First-principles data

r2SCAN+rVV10 gives CsKPa2Se6 [#187] a formation energy from the elements of -1.53 eV atom⁻¹.

r2SCAN+rVV10 predicts that RbBiMgPdO6 [P6322] has a formation energy from the elements of -1.43 eV atom⁻¹.

r2SCAN+rVV10 predicts that Ra2HgAs2 [Ibam] has a volume of 34.9 A^3/atom.

r²SCAN predicts that Mo2ZnN [#187] has a formation energy from the elements of -0.19 eV atom⁻¹.

the Hubbard-I limit (on PBEsol, with multiplets scaled as the lanthanides' are) gives CaBe2Ge2-type UCo2P2 a f-ion valence in the Hubbard-I approximation of 4 and a Hubbard-I excitation energy for fⁿ → fⁿ⁺¹ + valence-band hole of 0.6 eV.

r²SCAN predicts that ScIrF6 [#225] has a calculated E_gap of 2.47 eV.

r²SCAN predicts that CsMnFeSb2 [#131] has a formation energy from the elements of -0.29 eV atom⁻¹.

r²SCAN gives Mn6Fe3Se10 [P2] a calculated E_gap of 0.17 eV.

PBEsol predicts that LiMoN2 [R3m] has a formation energy from the elements of -0.64 eV atom⁻¹. In experiments on LiMoN2 (R3), the formation enthalpy is -390 kJ/mol, or -1 eV/atom (high-temperature calorimetry).

r2SCAN+rVV10 predicts that CsFe2Se3 [#63] has a site magnetic moment (max.) of 3.19 μ_B, a Js of 0.00 T and a magnetic energy difference ΔE = E_other − EFM (lowest-energy other order) of -459 meV per magnetic atom. When CsFe2Se3 (Cmcm) is measured, the ordered moment is 1.77 μB (for Fe, 3 K, neutron powder diffraction).

rev-vdW-DF2 gives SiNCl [Pca21] a formation energy from the elements of -1.28 eV atom⁻¹.

r2SCAN linear response, Monte Carlo gives La3BiFe4O12 [#6] a Néel point calculated by the linear-response method of 637 K.

r²SCAN predicts that CsCr5Te2S6 [#12] has a volume of 22.0 A^3/atom.

r²SCAN gives Mn2SiSe4 olivine a site magnetic moment (max.) of 4.41 μ_B, a Js of 0.00 T and a magnetic energy difference ΔE = E_other − EFM (lowest-energy other order) of -56 meV per magnetic atom.

r²SCAN predicts that UCoB4 [#55] has a net magnetization of 0.00 Bohr magnetons per atom.

HSE06 predicts that LuGaO3 [P63/mmc] has a calculated E_gap of 4.24 eV.

r2SCANh gives LiMgMn2Te4 [#82] a site magnetic moment (max.) of 4.40 μ_B, a Js of 0.41 T and a magnetic energy difference ΔE = E_other − EFM (lowest-energy other order) of 30 meV per magnetic atom.

r2SCAN+rVV10 gives Ac2TeSeF2 [#129] a ρ of 8.08 g/cc, an E_hull (compound itself excluded from the hull) of 41 meV/atom and an energy of cohesion of 5.72 eV atom⁻¹.

r2SCAN+rVV10 predicts that CsNaS [#129] has a net magnetization of 0.00 Bohr magnetons per atom.

r²SCAN predicts that Na2ZnTiO4 [#20] has a net magnetization of 0.00 Bohr magnetons per atom.

r²SCAN predicts that orthorhombic PdSn (no spin) has a volume of 19.5 A^3/atom. Measurements on PdSn (Pnma) find a volume of 18.74 Å³/atom (diffraction).

r²SCAN predicts that Cs2Ag2La2BrCl9 [C2] has a formation energy from the elements of -2.08 eV atom⁻¹.

r²SCAN gives K2ZnFeO4 [#82] a net magnetization of 0.00 Bohr magnetons per atom.

r2SCAN+U predicts that LuMgV2O6 [#1] has a magnetic energy difference ΔE = E_other − EFM (lowest-energy other order) of 5 meV per magnetic atom.

r²SCAN gives NaOs2P2 [I4/mmm] a volume of 15.6 A^3/atom.

r²SCAN predicts that Fe2Se3 [#9] has a volume of 24.7 A^3/atom.

r²SCAN predicts that ordered Mg3.5Cd1.5Tl2 [#146] has a volume of 23.3 A^3/atom.

r²SCAN predicts that CaEuSi2O6 [#225] has a formation energy from the elements of -2.99 eV atom⁻¹.

HSEsol predicts that Li2MgGeSe4 [#121] has a net magnetization of 0.00 Bohr magnetons per atom.

PBE gives LuPtAuIn [#216] a volume of 20.0 A^3/atom.

r²SCAN predicts that LiMnAs [#129] has a transport spin polarization for the optimal current direction of 0.0 %, a max. AM spin splitting of 0.00 eV and an average altermagnetic (AM) splitting of opposite-spin bands of 0.000 eV.

PBEsol gives CsTlAl2O4 [#5] a formation energy from the elements of -2.34 eV atom⁻¹.